| Formula | Space group | Method | Result | experimental value |
|---|---|---|---|---|
| BiBO3 | P21/c | HSE06 | calculated least direct gap 4.65 eV; calculated band gap with spin-orbit coupling 3.78 eV; density 6.68 g/cm³; energy above competing phases 6 meV/atom | - |
| chalcopyrite CuFeS2 | - | HSE06 | calculated least direct gap 1.74 eV; density 4.08 g/cm³ | density = 4.2 g/cm³ (tetragonal, 298 K); CuFeS2 (I-42d): smallest direct gap = 0.76 eV (film, spectroscopic ellipsometry) |
| orthorhombic GePdS | Pca2_1 | HSE06 | calculated least direct gap 0.98 eV | - |
| Ba4Sb2O | I4mm | HSE06 | calculated least direct gap 1.20 eV | - |
| triclinic S4TiTl4 | P-1 | HSE06 | calculated least direct gap 2.82 eV; calculated band gap with spin-orbit coupling 2.56 eV | - |
| AgIO3 | Pbca | HSE06 | calculated least direct gap 3.34 eV; calculated band gap with spin-orbit coupling 3.18 eV | AgIO3 (Pca21): band gap = 3.4 eV (approximate value) |
| K3ScV2O8 | P-3m1 | HSE06 | calculated least direct gap 4.80 eV | - |
| ZrIBr | P-3m1 | HSE06 | calculated least direct gap 1.42 eV | - |
| monoclinic LiP4 | C2/m | r2SCAN | calculated least direct gap 1.22 eV | - |
| hexagonal Na2O2 | P6_3/mmc | HSE06 | calculated least direct gap 3.90 eV | - |
| rhombohedral AgO3Ta | R-3c | HSE06 | calculated least direct gap 3.51 eV | - |
| BiBr3 | R-3 | HSE06 | calculated least direct gap 3.52 eV; calculated band gap with spin-orbit coupling 2.60 eV | - |